Computed values

Formula & Symmetry & Case & Theory & Result & measured \\
\hline
Hf2SnSSe5 & Cm & +2% uniaxial strain along [010] & rVV10 & volume 26 Å3/atom & - \\
CdRhNiTl & F$\bar{4}$3m & - & MACE-MPA-0 (machine-learned potential) & lowest zone-center optical phonon frequency (negative if imaginary) 110.2 cm-1 & - \\
zinc-blende ZnS & - & - & MS-PBEl & volume 20 Å3/atom & volume 19.84 Å³/atom (diffraction) \\
GaAlPBi & P3m1 & - & PBEsol & bulk elastic modulus 57 GPa & - \\
AsSBr & P21/m & - & PBEsol+D3(BJ) & theoretical band gap E$_g$ 1.1 eV & AsSBr (phase not stated): optical gap 2.67 eV (absorption edge) \\
ZrPtSi$_2$ & R$\bar{3}$m & - & HSE06 & elastic stiffness constant C$_{33}$ 177.0 GPa; elastic stiffness constant C$_{44}$ 72.98 GPa; Poisson's ratio (Hill) 0.328; isotropic aggregate V$_P$ 5.339 km s⁻¹; transverse acoustic velocity v$_T$ in polycrystalline form 2.704 km s⁻¹; Debye temperature from elastic constants 356.2 K & - \\
Sc$_2$NbB$_6$ & P6/mmm & - & LDA & theoretical band gap E$_g$ 0.0 eV & - \\
Pb2Si3Ge5 & R3m & - & PET-OMat-S (machine-learned potential) & Hill shear modulus 21.35 GPa; VRH Young's modulus 55.94 GPa; elastic stiffness constant C$_{11}$ 81.62 GPa; elastic stiffness constant C$_{12}$ 27.48 GPa; elastic stiffness constant C$_{13}$ 34.27 GPa; elastic stiffness constant C$_{33}$ 87.27 GPa & - \\
BeZn3S4 & P-43m & - & r2SCAN+D3(BJ)-ATM & static ε$_r$ 8 & - \\
RhIn$_2$ & P4/mmm & - & PBEsol & volume 21 Å3/atom & - \\
TiMo$_3$S$_6$Te$_2$ & P3m1 & +3% biaxial strain in the (0001) plane & LDA & DOS within ~0.4 eV of E$_F$ 0.269 states/eV per atom; strain energy E$_s$ 24.79 meV per atom; mean biaxial stress (tension positive) 6.660 GPa & - \\
AgCl$_6$IrK$_2$ & No. 164 & +1% uniaxial deformation along [1$\bar{1}$00] & r2SCAN & volume 28 Å3/atom & - \\
InGaO3 & Cmc21 & - & DD-r2SCANH & theoretical band gap E$_g$ 4.5 eV & InGaO3 (β-Ga2O3 type, C2/m): band gap 3.3 eV (approximate) \\
BaAlInSe$_2$Te$_2$ & Ama2 & - & r2SCAN & static ε$_r$ 11 & - \\
Mg2GaSi & Amm2 & - & PBEsol & volume 19 Å3/atom & - \\
TaNO & C2/m & - & HSE06 & theoretical band gap E$_g$ 3.4 eV & optical gap 2.15 eV (roughly, at an unstated temperature) \\